Calculated properties

Formula, Symmetry, Case, measured, Method, Remark, Calculated min. direct gap [eV]
ordered Ga0.5Al0.5P0.5As0.5, Pmm2, -, -, DFT (LDA), -, 1.277
HfGeO4, P-4m2, -, -, DFT-HSE06, -, 2.817
α-WO3, P4/ncc, -, "WO3 (P21/c): smallest direct gap 3.5 eV (direct optical gap, photoelectrochemical)", DFT-r2SCAN, -, 1.483
In3GaP4, Amm2, +1.5% biaxial strain in the (001) plane, "In0.75Ga0.25P (P63mc): band gap 1.6 eV (nanostructure, 10 K, photoluminescence assigned to band-to-band emission)", GW (G0W0 from PBE), -, 1.063
Mn2YbSb2, P-3m1, "(0001)-plane biaxial strain: -3%, cell clamped out of plane", -, r2SCAN+rVV10, 4f levels left out; 4f moments left out, 0.931
In2ScYN4, Cm, biaxially strained by +1% in the (100) plane, -, revTPSS, -, 1.138
ordered Mg0.5Zn0.5O, Pmn2_1, -, "Mg0.5Zn0.5O (alloy, P63mc): band gap 4.5 eV (film)", HSE06@PBE, -, 3.520
InBiSe2Te, R3m, -, -, PBE0@PBE, -, 1.808
HfZrGe2O8, P2, -, -, HSE06@PBE, -, 5.514
cubic TiSrO3, -, biaxially strained by -1.6% in the (001) plane, "unstrained TiSrO3 (cubic perovskite, Pm-3m): smallest direct gap 3.77 eV (single crystal, 300 K, spectroscopic ellipsometry)", GLLB-SC, -, 4.317
ordered Sn0.5Ge0.5O2, Pmn2_1, +1% axial strain in the [100] direction, -, PBE0@PBE, -, 3.440
PbSiC2, P3m1, fixed SnSiC2 cell, -, DFT-PBE, -, 0.161
CdSnO2, Imma, fixed SnZnO2 cell, -, rev-vdW-DF2, -, 0.464
CaCsH3, Pm-3m, "(111)-plane biaxial strain: +2%, cell clamped out of plane", -, GW (G0W0 from PBE), -, 5.397
Li4NCl, R-3m, -3% biaxial strain in the (0001) plane, -, HSE06@PBE, -, 3.192
CuGaSSe, Cc, "+2.4% biaxial strain in the (100) plane, other dimensions held", "unstrained CuGaSSe (I-42d): optical gap 1.92 eV (temperature not clearly stated, probably 77 K, absorption)", RPBE, -, 0.242
SnPb6Se7, I4/mmm, -, -, DFT-HSE06, -, 0.539
ordered Si2.5Ge0.5N4, Cc, biaxially strained by +2% in the (001) plane, -, DFT-PBEsol, -, 3.791
TiBi2ZnO6, Amm2, -, -, DFT-r2SCAN, -, 3.316
ordered Sc0.75Al0.25N, R-3m, biaxially strained by -0.75% in the (10-10) plane, -, DFT-PBEsol, doubtful: the gap is so narrow that the bands may be crossed or inverted, 1.387
InGa2N3, P-3m1, -, -, GLLB-SC, -, 2.063
TiC3O8, C2, -, -, DFT-HSE06, -, 4.220
β-SiC, -, -, "smallest direct gap 6.0 eV (cubic, 300 K)", GFN1-xTB (tight binding), -, 3.830
ordered Ge0.4Si0.6, C2/m, biaxially strained by +2% in the (001) plane, -, HSE06@PBE, -, 1.310
WZrO5, I4mm, at a pressure of 6 GPa, -, HSE06@PBE, -, 3.308
Rb2SiF6, Fm-3m, +0.5% axial strain in the [111] direction, -, vdW-DF, -, 7.159
BiLi6AgO6, R-3m, -, -, PBE0@PBE, -, 2.685
HfMgSi2O7, C2, biaxially strained by +1.2% in the (010) plane, -, HSE06@PBE, -, 6.661
AlBAs2, I2_12_12_1, -3% axial strain in the [001] direction, -, PBEsol+D3(BJ), -, 0.511
Cd2CaSb2, P-3m1, -, -, HSE06@PBE, "doubtful: the step to a band edge, which was taken from another method's bands, may not hold here", 0.612
BiNbLi2O6, R3, -, -, B3LYP, -, 3.267
ScSbSe2Te, R3m, +2.25% axial strain in the [1-100] direction, -, HSEsol, -, 0.706